Computed values

Q: What does DFT (PBEsol) give for the (101) surface of BaMn2P2 in I4/mmm (7.2 Å film)?
A: The surface energy is 1.39 J/m².

Q: What does Stillinger-Weber (force field) give for Zn₅CdS₂Se₄ in R3?
A: The bulk modulus is 77 GPa.

Task: estimate the DFT (PBE) result for a (112̄0) slab of MnCu in R3̄m (6.4 Å film) (remark: not the ground state).
Answer: magnetic moment 1.86 μB per atom

Task: estimate the MS2 result for a neutral Te-site vacancy in ordered In₀.₅Ga₀.₅Te in R3̄m (28-atom cell) (remark: doubtful).
Answer: density of states within about 0.4 eV of the Fermi level 0.412 states/eV per atom

Q: What does PBE+D2 give for a (110) slab of NiAl₄ in I4/m (17.3 Å film)?
A: The calculated band gap is 0.00 eV.

Task: estimate the r²SCAN+D3(BJ)-ATM result for In2SeS in P3m1.
Answer: shear modulus (Hill average) 15.33 GPa, Young's modulus (Hill average) 38.71 GPa, elastic constant C11 74.84 GPa, elastic constant C12 25.56 GPa, elastic constant C13 11.39 GPa and elastic constant C33 29.46 GPa

Q: What does DFT (r2SCAN) give for a (0001) slab of Te in P3₁21 (11.9 Å film)?
A: The surface energy is 0.50 J/m².

Task: estimate the SCAN result for a (010) slab of ordered In₀.₆Al₀.₄P₀.₈Sb₀.₂ in Cm (6.2 Å film).
Answer: ionization energy 5.45 eV

Task: estimate the DFT (PBEsol) result for Ru₂CoAl₃ in Cmmm.
Answer: lattice constant a 4.132 Å, lattice constant b 12.38 Å and lattice constant c 2.961 Å

Q: What does DFT (PBEsol) give for a (001) slab of YSc₄N₅ in I4/m (9.1 Å film)?
A: The electron affinity is 3.37 eV.

Q: What does r²SCAN+rVV10 give for Cu₆GaSn in P6̄m2?
A: The density of states within about 0.4 eV of the Fermi level is 0.271 states/eV per atom.

Task: estimate the PET-OMat-S+D3(BJ) (machine-learned potential) result for AlInGa₄Se₃S₃ in Cm.
Answer: energy of mixing from In2Ga4Se3S3 and Al2Ga4Se3S3 in the Cm structure 2.744 meV/atom

Q: What does AM05 give for Cs₃BiSbBr₉ in P3m1?
A: The calculated band gap is 2.13 eV.

Q: What does TASK give for a Pb-on-Ga substitution (next to 1 In and 3 Se) in ordered In₀.₂₅Ga₀.₇₅Se₀.₅S₀.₅ in P3m1 (1 in 12) (remark: doubtful: the moment doesn't fit the electron count, so bands are partly filled on this k-mesh)?
A: The net spin moment of the cell is 0.778 μB and the largest spin moment on one atom is 0.113 μB.

Task: estimate the DFT (PBE) result for MgCdZnHgTe4 in Aem2.
Answer: volume 34.1 Å³ per atom

Q: What does DFT-LDA give for the (10-10) surface of delafossite CuInO2 in R-3m (3.8 Å film)?
A: The work function is 5.28 eV.

Task: estimate the DFT (r2SCAN) result for a neutral As-site vacancy in Sb₂AsS₂ in C2/m (30-atom cell).
Answer: mean outward shift of the defect site's first shell of neighbours -0.067 Å and largest shift of a host atom 1.001 Å

Q: What does DFT (PBE) give for a freestanding sheet of ordered Hf₀.₅Zr₀.₅PCl in Pm (2 layers) (remark: doubtful)?
A: The electron effective mass is 4.67 electron masses.

Q: What does DFT (PBEsol) give for YTiGe in P4/nmm?
A: The lattice constant a is 4.011 Å and the lattice constant c is 7.584 Å.
Measurements on it find a = 4.049, c = 7.63 Å (diffraction).

Q: What does PBE+D3(BJ) give for HfSnS₂Se₂ in Pm (remark: doubtful)?
A: The shear modulus (Hill average) is 19.16 GPa, the Young's modulus (Hill average) is 48.23 GPa and the Poisson's ratio (Hill average) is 0.259.

Task: estimate the DFT (PBE) result for an I-on-Te substitution (next to 1 Cd and 3 Hg) in HgCd₂STe₂ in P3m1 (1 in 8).
Answer: calculated gap between filled and empty levels 0.000 eV

Q: What does DFT-LDA give for a freestanding sheet of ordered GeSe₀.₅S₀.₅?
A: The mean distance to the nearest neighbour is 2.427 Å, the height between the outermost atoms is 2.662 Å, the lattice constant a is 5.513 Å, the lattice constant b is 5.524 Å, the mean distance from Se to its 5 nearest neighbours is 2.717 Å and the mean distance from S to its 5 nearest neighbours is 2.684 Å.

Task: estimate the DFT (PBEsol) result for Sc2AlInN4 in P2/m.
Answer: mean distance from Sc to its 6 nearest neighbours 2.215 Å and mean distance from Al to its 6 nearest neighbours 2.141 Å

Q: What does DFT (PBE) give for CsLiTeO₄ in I4̄?
A: The volume is 21.4 Å³ per atom.

Q: What does DFT (r2SCAN) give for a film, in (010) orientation, of TiMo (about 12 Å thick ({110} on the underlying cubic axes), with Ni for the outermost Ti) (remark: doubtful)?
A: The work function is 4.23 eV.

Q: What does MACE-MPA-0 (machine-learned potential) give for InAlO3 in R3c?
A: The elastic constant C44 is 84.39 GPa, the highest zone-centre vibration of the computed cell is 649.8 cm⁻¹, the Poisson's ratio (Hill average) is 0.269, the longitudinal speed of sound in a polycrystal is 6.954 km/s, the transverse speed of sound in a polycrystal is 3.909 km/s and the elastic Debye temperature is 590.3 K.

Task: estimate the DFT-LDA result for a (001) slab of EuTe in Fm3̄m (9.6 Å film).
Answer: magnetic moment 3.49 μB per atom

Task: estimate the DFT (PBE) result for the (11-20) surface of Al5P3As2 in R3m (5.9 Å film).
Answer: surface energy 0.85 J/m²

Task: estimate the PBE+D3(BJ) result for Ta substituting for Sn (site 2 of 4) in Sn4S5Se3 in P3m1 (25% Ta).
Answer: lattice constant a 3.648 Å, lattice constant c 23.79 Å, mean distance from the doped site to its 6 nearest neighbours 2.529 Å and change in volume per atom -3.768 %

Task: estimate the DFT-LDA result for a neutral Cd vacancy in MgCd2O3 in P-3m1 (24-atom cell).
Answer: net spin moment of the cell 2 μB and largest spin moment on one atom 0.263 μB

Task: estimate the DFT (r2SCAN) result for an Al-on-Ge substitution in GeSiCSn in P6₃mc (1 in 8).
Answer: substitution energy 0.74 eV

Task: estimate the rev-vdW-DF2 result for Bi₂SeTe₂ in R3m.
Answer: lattice constant a 4.345 Å, lattice constant c 29.94 Å, density 7.652 g/cm³, mean distance to the nearest neighbour 3.043 Å and mean spacing of the layers 9.981 Å
In the lab, Bi2SeTe2 (kawazulite, R-3m) shows a density of 7.5 g/cm³.